Calculated properties

PBEsol gives Cr3TaCN3 (P3m1) (+1.6% uniaxial strain along [0001]) (remark: without LO-TO splitting) a top zone-centre optical mode of 735 cm⁻¹.
PET-OMAD-S (machine-learned potential) predicts that orthorhombic VMg₃N₃ (#63) (remark: without LO-TO splitting) has a top zone-centre optical mode of 841 cm⁻¹.
MACE-MPA-0 (machine-learned potential) predicts that hexagonal lanthana (#164) (-1.5% uniaxial strain along [1-100]) (remark: without LO-TO splitting) has a top zone-centre optical mode of 409 cm⁻¹. Experiment gives unstrained La2O3 (P-3m1) a highest zone-centre phonon of 408 cm⁻¹ (single crystal, Raman spectroscopy).
PET-MAD-S 1.6+D3(BJ) (machine-learned potential) gives orthorhombic AlB₇As₈ (#25) (remark: without LO-TO splitting) a top zone-centre optical mode of 951 cm⁻¹.
LDA gives Bi (P4/nmm) (at 4.5 GPa) (remark: without LO-TO splitting) a top zone-centre optical mode of 82 cm⁻¹. When Bi (phase not stated) at ambient pressure is measured, the highest zone-centre phonon is 97 cm⁻¹ (single crystal, A1g mode, Raman spectroscopy).
PBEsol gives orthorhombic ordered Sn₀.₅Si₀.₅O₂ (#65) (remark: without LO-TO splitting) a top zone-centre optical mode of 826 cm⁻¹.
PBE predicts that tetragonal Ti₂MgSrO₆ (#107) (remark: without LO-TO splitting) has a top zone-centre optical mode of 820 cm⁻¹.
PBE predicts that rhombohedral LiSbO₂ (#166) (remark: without LO-TO splitting) has a top zone-centre optical mode of 408 cm⁻¹.
GFN1-xTB (tight binding) gives trigonal Ag₃IBr₂ (#164) (remark: without LO-TO splitting) a top zone-centre optical mode of 136 cm⁻¹.
r2SCAN predicts that LiCaBi (F-43m) (remark: without LO-TO splitting) has a top zone-centre optical mode of 232 cm⁻¹.
PBE+D3(BJ) gives SbInSe2Te (R3m) (remark: without LO-TO splitting) a top zone-centre optical mode of 186 cm⁻¹.
PBEsol gives B4 zinc(II) oxide (remark: without LO-TO splitting) a top zone-centre optical mode of 532 cm⁻¹. Measurements on ZnO (P63mc) find a highest zone-centre phonon of 552 cm⁻¹ (the silent B1 mode, at 10 K, by inelastic neutron scattering, on a single crystal).
SevenNet-l3i5 (machine-learned potential) predicts that tetragonal LaMg₇ (#123) (remark: without LO-TO splitting) has a top zone-centre optical mode of 204 cm⁻¹.
vdW-DF-cx predicts that rhombohedral TaLi₂SbO₆ (#146) (remark: without LO-TO splitting) has a top zone-centre optical mode of 814 cm⁻¹.
PBE gives orthorhombic titania (#20) (remark: without LO-TO splitting) a top zone-centre optical mode of 980 cm⁻¹. Measurements on TiO2 (rutile, P42/mnm) find a highest zone-centre phonon of 826 cm⁻¹ (single crystal, B2g mode).
optB88-vdW predicts that 2H-tungsten telluride (#194) (remark: without LO-TO splitting) has a top zone-centre optical mode of 232 cm⁻¹.